Calculated properties

Compound; Symmetry; System; measured; Theory; Remark; Result
NaCl-type SnSe; -; substitutional bismuth impurity at the tin site, 1 in every 16 substituted; -; SevenNet-0 (machine-learned potential); -; ΔE_sub 0.3 eV
ordered GeSe0.5Te0.5 (010) surface; Cm, monoclinic; d_slab = 10.1 Å; -; WC; doubtful: it includes the strain energy of another functional's geometry; surface energy per unit area 0.5 J/m^2
D023 ZrAl3; I4/mmm; -; a = 3.999, c = 17.283 Å (diffraction); PBEsol; -; "lattice parameter a 3.987 Å; c 17.18 Å"
ordered GeTe0.25Se0.75; -; ultrathin sheet; -; vdW-DF-cx; -; electron affinity 3.5 eV